Computed values

Mo2SSe3 [Cm] / r²SCAN+D3(BJ) / calculated energy band gap 0.85 eV
Sn$_3$P$_4$ [P$\bar{4}$3m, no. 215], +0.8% (111) biaxial strain / mBJ / calculated energy band gap 1.26 eV
RbGeO [I4/mmm], at 1 GPa / DFT-HSE06 / calculated energy band gap 0.00 eV
Hf$_2$TiNi$_4$Ge$_4$ [Immm, no. 71] / DFT-PBEsol / calculated energy band gap 0.00 eV
Hf4InC2Sb [P-6m2], at 7.5 GPa / DFT-PBEsol / calculated energy band gap 0.00 eV
Fe$_2$PtAl$_3$ [P4/mmm, no. 123] / r²SCAN+SOC / calculated energy band gap 0.00 eV
Zr$_2$Ni$_4$GaSb [P$\bar{3}$m1, no. 164], uniaxial strain ∥ [1$\bar{1}$00]: +2%, transverse dimensions constant / DFT-r2SCAN / calculated energy band gap 0.00 eV
Pt$_2$Pd$_8$MgInGe$_2$ [I4/mmm, no. 139], +3.6% (001) biaxial strain / MS-B86bl / calculated energy band gap 0.00 eV
CuInSeS [Cc, no. 9] / HISS / calculated energy band gap 1.47 eV; vs experimental value: CuInSeS (I-42d): band gap = 1.25 eV (powder, diffuse reflectance)
C$_4$H$_{12}$Cl$_2$PtS$_2$ [P2$_1$/c, no. 14], at p = 1 GPa / HSE06+D3 / calculated energy band gap 4.04 eV
Li$_3$In$_2$ [R$\bar{3}$m, no. 166], +1% (0001) biaxial strain, out-of-plane dimension fixed / DFT-r2SCAN / calculated energy band gap 0.00 eV
Tl$_8$Al [I4/mmm, no. 139] / DFT-HSE06 / calculated energy band gap 0.00 eV